When wurtzite InN (P6$_3$mc, No. 186) is calculated with PET-OMat-S (machine-learned potential), the volume is 16.1 Å³/atom. When InN (P63mc) is measured, the volume is 15.39 Å³/atom (diffraction).